Simulation summary

[PBEsol] MoW3 [#225], +1% biaxial strain in the (001) plane: V/N = 15.8 Å³/atom
[GFN1-xTB (tight binding)] Sn3SiGe4 [#38]: V/N = 26.0 Å³/atom
[PBE] Pb2Sn2Se3S [#139], at 1 GPa: V/N = 27.7 Å³/atom
[PBE+U] Sr3AuVO6 [R-3c]: V/N = 14.5 Å³/atom
[PET-OMat-S+D3(BJ) (machine-learned potential)] Cd2SeTe [#160], -3% biaxial strain in the (0001) plane: V/N = 30.5 Å³/atom
[PBEsol] phenacite-type Ge3N4, +0.75% uniaxial strain along [1-100]: V/N = 12.4 Å³/atom
[PET-OMat-S+D3(BJ) (machine-learned potential)] LiSbSe2 [#141], +1.5% biaxial strain in the (100) plane: V/N = 22.5 Å³/atom
[PET-OMAD-S (machine-learned potential)] CaGa2As2 [#166], +2% uniaxial strain along [11-20]: V/N = 22.8 Å³/atom
[SevenNet-l3i5 (machine-learned potential)] VCo2PdSi2 [#11]: V/N = 12.4 Å³/atom
[PBE] SbGaNAs [#156]: V/N = 20.6 Å³/atom
[PBE+D3(BJ)] double perovskite Cs2AgInBr6 [#225]: V/N = 33.9 Å³/atom
[PET-MAD-S 1.6+D3(BJ) (machine-learned potential)] SnCO4 [Cc]: V/N = 11.8 Å³/atom
[SCAN] WMo2 [#164], +0.5% biaxial strain in the (0001) plane: V/N = 15.6 Å³/atom
[PW91] LuNi2B2C [I4/mmm]: V/N = 10.6 Å³/atom
[LAK] MoCoB [#62], -0.5% biaxial strain in the (010) plane: V/N = 10.3 Å³/atom; vs observed: unstrained MoCoB (Pnma): volume 10.39 Å³/atom (diffraction)
[PBEsol] CdTiBi2 [#160]: V/N = 28.0 Å³/atom
[vdW-DF-cx] In2GaAlO6 [#8]: V/N = 11.8 Å³/atom
[MEAM (force field)] β-Co: V/N = 11.1 Å³/atom; vs observed: volume 11.13 Å³/atom (291 K, diffraction)
[AM05] Na3SbS4 [#217]: V/N = 23.4 Å³/atom; vs observed: Na3SbS4 (P-421c): volume 23.39 Å³/atom (diffraction)
[r2SCAN] ScNbO4 [#88], at 5 GPa: V/N = 10.7 Å³/atom
[RPBE] B1 LiCl: V/N = 18.3 Å³/atom; vs observed: volume 17.00 Å³/atom (diffraction)
[PBEsol] Ru3NiGeSi3 [#6]: V/N = 13.3 Å³/atom
[SevenNet-0 (machine-learned potential)] Ca3BaO [#221]: V/N = 29.3 Å³/atom
[r2SCAN+D3(BJ)-ATM] CsCl-type ThSb: V/N = 28.5 Å³/atom; vs observed: ThSb (Fm-3m): volume 31.52 Å³/atom (diffraction)